NbP (I41md); PBEsol (remark: doubtful); elastic constant C11 337.5 GPa; elastic constant C12 171.2 GPa; elastic constant C13 147.5 GPa; elastic constant C33 240.7 GPa [expt.: C11 350 GPa (tetragonal non-centrosymmetric, single crystal, 77 K, ultrasound pulse-echo), C33 270 GPa (tetragonal non-centrosymmetric, single crystal, 77 K, ultrasound pulse-echo)]
orthorhombic MgHfZr$_{2}$ (Pmm2), at 8 GPa; PET-MAD-S 1.6 (machine-learned potential); volume 20.4 Å³ per atom
BaPbTi2S6 (P4/mmm); rSCAN; density of states within about 0.2 eV of the Fermi level 0.211 states/eV per atom
VGeSi (Fdd2), +1.5% uniaxial strain along [100], other dimensions held; r2SCAN; density of states within about 0.2 eV of the Fermi level 0.561 states/eV per atom; energy relative to the unstrained cell 3.078 meV/atom; uniaxial stress, positive in tension 4.867 GPa
monoclinic Zr$_{2}$SiGeO$_{8}$ (Cm); SevenNet-0 (machine-learned potential); volume 13.1 Å³ per atom
phenacite-type germanium(IV) nitride, initialized in the P63 phase; PBE (remark: doubtful: it includes the strain energy of another functional's geometry); energy relative to the P31c structure 2.46 meV/atom
Hf2V3Ru (P63/mmc); PBE; largest spin moment on one atom 0.000 μB
trigonal PdTeSe (P3m1), biaxial ε$_{∥}$ = +1.5%, (0001) plane; PBE+D3(BJ); strain normal to the (0001) plane -1.798 %
ScAlO3 (R-3c); r2SCAN; volume 9.4 Å³ per atom [expt.: ScAlO3 (Pnma): volume 9.30 Å³/atom (293 K, diffraction)]
Ga4P3As (Amm2); PBEsol; bulk modulus 81 GPa
hexagonal TaNbW$_{2}$S$_{4}$Se$_{4}$ (P$\bar{6}$m2), biaxial ε$_{∥}$ = -1.6%, (0001) plane; PBE+D3(BJ); volume 18.7 Å³ per atom
Cd4Mg3ZnTe8 (I-4m2), at 0.5 GPa; PBE; mean electron effective mass 0.10 electron masses
tetragonal lead titanium oxide (P4mm), [110] axis strained uniaxially by +1.5%; PBE; volume 14.0 Å³ per atom [expt.: unstrained PbTiO3 (P4mm): volume 12.66 Å³/atom (90 K, diffraction)]
monoclinic LaLuSi$_{2}$O$_{7}$ (C2); PBEsol; volume 13.4 Å³ per atom
NaScF4 (P-6), +2% biaxial strain in the (11-20) plane; PET-OMat-S (machine-learned potential); energy relative to the unstrained cell 3.419 meV/atom; mean in-plane stress, positive in tension 2.438 GPa
Sr3InNiO6 (R-3c); PBE+U; formation energy -2.41 eV per atom
tetragonal ThBi$_{2}$ (P4/nmm), at 1 GPa; r2SCAN+SOC; volume 31.7 Å³ per atom [expt.: ThBi2 (P4/nmm) at ambient pressure: volume 31.27 Å³/atom (diffraction)]
monoclinic ZnCdBi$_{4}$O$_{12}$ (Pm), biaxial ε$_{∥}$ = -0.8%, (100) plane; PBE; lattice constant a 5.563 Å; lattice constant b 8.000 Å; lattice constant c 5.805 Å; density 7.750 g/cm³; mean distance to the nearest neighbour 2.131 Å; shortest distance from Zn to its first shell of neighbours 2.106 Å
hexagonal ordered FeGe$_{0.5}$Si$_{0.5}$ (P$\bar{6}$m2); PBEsol; density of states within about 0.4 eV of the Fermi level 0.788 states/eV per atom; spin polarisation near the Fermi level -58.66 %; largest spin moment on one atom 1.185 μB
monoclinic germanium oxide (C2/m); PBE; bulk modulus 166 GPa [expt.: GeO2 (argutite, P42/mnm): bulk modulus 258 GPa (isothermal)]
InBSeF4 (F-43m); r2SCAN; density of states within about 0.2 eV of the Fermi level 0.063 states/eV per atom
rhombohedral ordered Sn$_{0.75}$Si$_{0.25}$ (R3m); SevenNet-l3i5 (machine-learned potential); formation energy 0.12 eV per atom
hexagonal Ta$_{2}$WN$_{3}$ (P$\bar{6}$); PBE; volume 11.4 Å³ per atom
wurtzite gallium(III) phosphide; PBE; elastic constant C33 173.8 GPa; elastic constant C44 41.60 GPa; Poisson's ratio (Hill average) 0.227; Vickers hardness (empirical estimate) 7.631 GPa; longitudinal speed of sound in a polycrystal 5.977 km/s; transverse speed of sound in a polycrystal 3.551 km/s [expt.: GaP (F-43m): Poisson's ratio 0.31 (single crystal), longitudinal speed of sound 6.32 km/s (298 K), transverse speed of sound 3.75 km/s; GaP (zinc-blende, F-43m): Knoop hardness 950 kgf/mm²]
InSe, sheet, +1.2% uniaxial strain in its plane, at right angles to a shortest lattice vector; PBEsol; ionization potential 5.96 eV
monoclinic Na$_{3}$Cr$_{3}$GeO$_{8}$ (P2/m), [010] axis strained uniaxially by -2%; PET-OMat-S (machine-learned potential); volume 11.2 Å³ per atom
tetragonal nickel(II) selenide (P4$_{2}$/mmc), [001] axis strained uniaxially by -3%; r2SCAN; mean Fermi velocity 3.128 10⁵ m/s; energy relative to the unstrained cell 6.831 meV/atom; uniaxial stress, positive in tension -3.928 GPa
monoclinic AlIn$_{5}$SbAs$_{5}$ (Pm); r2SCAN (remark: doubtful: the gap is so narrow that the bands may be inverted); mean electron effective mass 0.02 electron masses
tetragonal Pt$_{5}$ZnAs (P4/mmm); PBE; density 16.46 g/cm³; mean distance to the nearest neighbour 2.623 Å; lattice constant a 3.958 Å; lattice constant c 7.185 Å; mean distance from the Zn site to its 12 nearest neighbours 2.799 Å
zinc-blende gallium(III) nitride; PET-OMAD-S+D3(BJ) (machine-learned potential); volume 11.2 Å³ per atom [expt.: GaN (P63mc): volume 11.52 Å³/atom (diffraction)]
orthorhombic PdNiZn$_{2}$ (Pmmm); r2SCAN; density of states within about 0.2 eV of the Fermi level 0.268 states/eV per atom; mean Fermi velocity 8.142 10⁵ m/s
orthorhombic Ga$_{3}$AsSb$_{2}$ (Imm2), at the lattice parameters of In$_{3}$AsSb$_{2}$; HSE06 (remark: doubtful: the step to a band edge, which was taken from another method's bands, may not hold here); theoretical band gap 0.00 eV